{"compound": "NH8Cl5", "space_group": "I41/a, no. 88", "method": "r2SCAN+rVV10", "theoretical bandgap [eV]": 6.15}
{"compound": "RbK3Au2Bi2", "space_group": "Pm", "method": "HSE", "theoretical bandgap [eV]": 1.41}
{"compound": "Mo2ScNa3O6", "space_group": "C2/m, no. 12", "method": "HSE", "theoretical bandgap [eV]": 3.59}
{"compound": "MoScO4", "space_group": "Pbcn, no. 60", "method": "HSE", "theoretical bandgap [eV]": 1.40}
{"compound": "SrAs2O4", "space_group": "C2/m, no. 12", "method": "HSE", "theoretical bandgap [eV]": 4.94}
{"compound": "CuTeSe2", "space_group": "Cm", "method": "HSE", "theoretical bandgap [eV]": 0.00}
{"compound": "PtPd2Ni", "space_group": "P4mm, no. 99", "method": "HSE", "theoretical bandgap [eV]": 0.00}
{"compound": "CuLaTe2", "space_group": "P-421m, no. 113", "method": "HSE", "theoretical bandgap [eV]": 1.76}
{"compound": "RhNiCa2O6", "space_group": "P21/c, no. 14", "method": "HSE", "theoretical bandgap [eV]": 1.08}
{"compound": "VLiCl3", "space_group": "C2/m, no. 12", "method": "HSE", "theoretical bandgap [eV]": 4.42}
{"compound": "WMoS4", "space_group": "Amm2", "method": "GW (G0W0@r2SCAN)", "theoretical bandgap [eV]": 1.52, "measured": "WMoS4 (alloy, P63/mmc): band gap 1.4 eV (photoluminescence at ambient conditions)"}
{"compound": "Ga2Gd", "space_group": "P6/mmm, no. 191", "method": "r²SCAN", "theoretical bandgap [eV]": 0.00}
{"compound": "Ba3SiO", "space_group": "Imma, no. 74", "method": "GW (G0W0@HSE06)", "theoretical bandgap [eV]": 0.52, "measured": "Ba3SiO (orthorhombic inverse perovskite, Pnma): band gap 0.62 eV (ceramic, 300 K, diffuse reflectance)"}
{"compound": "LiTaIr2", "space_group": "Fm-3m", "method": "r²SCAN", "theoretical bandgap [eV]": 0.00}
{"compound": "Zn4SrGe3", "space_group": "P4/mmm, no. 123", "method": "r²SCAN", "theoretical bandgap [eV]": 0.00}
{"compound": "TiUNaO5", "space_group": "C2/c, no. 15", "method": "HSE", "theoretical bandgap [eV]": 3.86}